{"formula": "La2O4", "sg": "No. 12", "xc": "r²SCAN+rVV10", "modulus of rigidity [GPa]": 54, "Young modulus [GPa]": 143}
{"formula": "PtGeSe", "sg": "Pca21", "xc": "HSE06+D3", "atomic volume [Å³/atom]": 18, "experiment": "volume = 18.24 Å³/atom (diffraction)"}
{"formula": "ZrMoSi", "sg": "Pnma", "xc": "RPBE", "hydrogen adsorption energy calculated with the RPBE functional [eV]": -0.93}
{"formula": "Be2MgSe3", "sg": "No. 9", "xc": "r²SCAN+U, scaled to measurement", "Mn²⁺ luminescence energy from r2SCAN+U [eV]": 2.15}
{"formula": "Cd5SeS4", "sg": "R3m", "xc": "HSE06 with spin-orbit coupling", "HSE06+SOC band gap [eV]": 1.59, "valence-band-edge spin splitting calculated with HSE06 [meV]": 0.000, "linear spin-splitting coefficient at the valence band maximum (HSE06) [eV Å]": 0.00, "relative weight of the Rashba component in the HSE06 valence-band-edge spin texture [%]": 0.00, "spin splitting at the bottom of the conduction band with the HSE06 hybrid functional [meV]": 0.000, "linear spin-splitting coefficient at the conduction band minimum (HSE06) [eV Å]": 0.01}
{"formula": "AlLa3O6 (110) surface", "sg": "No. 36", "xc": "r²SCAN+rVV10", "specific surface energy [J/m2]": 1.1}
{"formula": "danburite (B2CaO8Si2)", "case": "chlorine interstitial", "xc": "r²SCAN, against HSE06's band edges", "donor energy level below the bottom of the conduction band [eV]": 4.96, "acceptor level above the VBM [eV]": 2.72, "ionization energy of the deepest defect level, measured from the nearer band edge [eV]": 2.72}
{"formula": "chalcopyrite CdGeP2", "xc": "a search for surface states (r²SCAN)", "remark": "may differ on a face or cut of like energy", "computed Eg(surface, semilocal) [eV]": 0.93}
{"formula": "Al2SiTe", "sg": "No. 122", "xc": "r2SCAN", "atomic volume [Å³/atom]": 26}
{"formula": "SeTa2", "sg": "No. 164", "xc": "optB86b-vdW", "atomic volume [Å³/atom]": 20, "experiment": "SeTa2 (P4/nmm): volume = 18.67 Å³/atom (diffraction)"}
{"formula": "BaO4Y2 (100) surface", "sg": "No. 62", "xc": "r2SCAN", "specific surface energy [J/m2]": 1.0}
{"formula": "AsPdTm2", "sg": "No. 11", "xc": "r2SCAN", "crystallographic density Dx [g/cm^3]": 10.04, "ΔE vs. competing phases [meV atom⁻¹]": 172, "electronic density of states at the Fermi level N(EF) [per eV per atom]": 0.58}
{"formula": "BaGe2O5", "sg": "No. 64", "case": "ion: O, by: vacancy, directions: 3", "xc": "a learned potential (on structures that it relaxed and DFT didn't)", "activation energy for oxygen migration in all three dimensions by the vacancy mechanism, from a machine-learned interatomic potential [eV]": 2.72}
{"formula": "Hf15Ir16La8Sr", "sg": "No. 115", "xc": "PBEsol", "modulus of rigidity [GPa]": 29, "Young modulus [GPa]": 81}
{"formula": "ordered SnTe0.25Se0.75", "sg": "No. 6", "xc": "the study of doping limits (r²SCAN+rVV10, against HSE06's band edges)", "depth of the n-type pinning level below the bottom of the conduction band [eV]": 0.18, "p-type Fermi level limit above Ev [eV]": -0.47}
{"formula": "Ti7Ta8SnC16", "sg": "P-1", "case": "(132) surface", "xc": "r2SCAN", "specific surface energy [J/m2]": 1.6}
{"formula": "Pt7Sn8TcS8", "sg": "P1", "xc": "r2SCAN", "modulus of rigidity [GPa]": 61, "Young modulus [GPa]": 157}
{"formula": "BiIn3S4", "sg": "No. 9", "case": "aluminum interstitial", "xc": "the study of a defect in DD-RSH-CAM (in r²SCAN+rVV10's lattice)", "DD-RSH-CAM energy separation between the deepest defect level and the nearer of the VBM and CBM [eV]": 0.17}
{"formula": "TeZn", "sg": "No. 181", "case": "arsenic at the tellurium position", "xc": "a hydrogen-like model (on r²SCAN+rVV10's band mass)", "remark": "a hydrogen-like estimate", "acceptor level above the VBM [eV]": 0.02, "ionization energy of the deepest defect level, measured from the nearer band edge [eV]": 0.02}
{"formula": "O56P16VW7", "sg": "No. 2", "xc": "r²SCAN+U", "remark": "the magnetic order is undecided", "net spin moment [μB per atom]": 0.1}
{"formula": "AsBeCsO4", "sg": "No. 33", "xc": "r2SCAN", "modulus of rigidity [GPa]": 31, "Young modulus [GPa]": 79}
{"formula": "HfTiAs", "sg": "I4/mmm", "xc": "r2SCAN", "modulus of rigidity [GPa]": 77, "Young modulus [GPa]": 198}
{"formula": "Au2BaBi2 (110) surface", "sg": "No. 11", "xc": "r2SCAN", "work function [eV]": 3.5}
{"formula": "Cs3Te3Ti (11-1) surface", "sg": "No. 12", "xc": "RPBE", "remark": "relaxed again to a b axis 13% longer than its try's", "hydrogen adsorption energy calculated with the RPBE functional [eV]": -0.10}
{"formula": "CoMnRu14", "sg": "No. 123", "xc": "r2SCAN", "modulus of rigidity [GPa]": 168, "Young modulus [GPa]": 422}
{"formula": "BeDyGe", "sg": "No. 187", "xc": "r2SCAN", "modulus of rigidity [GPa]": 87, "Young modulus [GPa]": 200}
{"formula": "LiSe2Tb", "sg": "No. 166", "xc": "r2SCAN", "crystallographic density Dx [g/cm^3]": 5.76, "ΔE vs. competing phases [meV atom⁻¹]": -50}
{"formula": "Ba7CaCr8F40", "sg": "No. 1", "xc": "r²SCAN+U", "computed electronic band gap [eV]": 3.8}
{"formula": "Se4TaTl3", "sg": "No. 217", "xc": "r2SCAN", "atomic volume [Å³/atom]": 32}
{"formula": "CoTh3Te2", "sg": "C2/m", "case": "(10-1) surface", "xc": "r2SCAN", "remark": "on (10−1), next to Co and Th", "r2SCAN activation energy for dissociation of adsorbed H2 [eV]": 0.13, "E_ads(dissociated H2, adjacent fragments, r2SCAN) [eV]": -0.86, "r2SCAN transition-state energy for H2 dissociation [eV]": -0.17}
{"formula": "Mg2O12Zr5 (112) surface", "sg": "No. 2", "xc": "r2SCAN", "E_vac − E_VBM [eV]": 6.9}
{"formula": "CsKSnBi", "sg": "Pbcm", "case": "(110) surface", "xc": "r²SCAN+rVV10", "specific surface energy [J/m2]": 0.3}